First-principles data

[r2SCAN meta-GGA] Ga₂Cd₃SnO₈ [No. 8]: orientationally averaged effective hole mass (harmonic average) = 2.941 m_0
[DFT (PBE)] ordered Sn₀.₂Si₀.₃Ge₀.₅ [No. 160]: a-axis lattice constant = 4.136 Å, length of lattice vector c = 50.74 Å, mass per unit volume = 4.537 g/cm3, mean nearest-neighbour (NN) spacing = 2.475 Å, min. Sn–1NN distance = 2.599 Å, maximum first-shell bond length around tin = 2.680 Å
[PET-OMat-S (machine-learned potential)] HCdOCl [No. 186], uniaxial strain ∥ [112̄0]: -1.2%: total energy per atom referenced to zero strain = 0.427 meV atom⁻¹, longitudinal stress in uniaxial tension (+) or compression (−) = -0.716 GPa
[DFT-LDA] ordered In₀.₅Ga₀.₅S [No. 164]: calculated Eg^dir = 0.764 eV
[MACE-MPA-0 (machine-learned potential)] PtPd₃Si₄ [No. 146]: lowest zone-centre optic mode frequency (negative when imaginary) = 72.20 cm^-1
[PBE+D3(BJ)] MoReS₃Te [No. 156], 1 GPa: electronic DOS in a window of about ±0.2 eV centered on the Fermi energy = 0.479 states/eV per atom, spin polarization around the Fermi energy = 7.93 %, maximum spin magnetic moment on a single atom = 0.309 μB
[PET-MAD-S 1.6 (machine-learned potential)] barium magnesium tetrafluoride [No. 31] (remark: doubtful: it relaxed to a cell whose proportions differ from the given one's by over 8%): V/N = 14.3 Å3/atom; vs experimental value: BaMgF4 (Cmc21): volume = 14.53 Å³/atom (250 K, diffraction)
[r2SCAN meta-GGA] Ba₄Y₂ScAlSe₁₀ [No. 8]: avg. NN distance at the Al site (5 neighbors) = 2.692 Å
[SevenNet-l3i5 (machine-learned potential)] GaCoO₃ [No. 221]: lowest zone-centre optic mode frequency (negative when imaginary) = -321.0 cm^-1
[DFT-LDA] In5Al3N4P4 [P3m1], +3% biaxial strain in the (0001) plane, other dimensions held: calculated VBM–CBM gap = 0.00 eV
[DFT-LDA] Pb2HfTiO6 [Fm-3m], +1% biaxial strain in the (001) plane: orientationally averaged effective hole mass (harmonic average) = 0.415 m_0, total energy per atom referenced to zero strain = 2.798 meV atom⁻¹, mean in-plane stress σ∥ (positive = tensile) = 3.802 GPa
[DFT (PBEsol)] Pb₃C₂Ge [No. 36]: V/N = 21.8 Å3/atom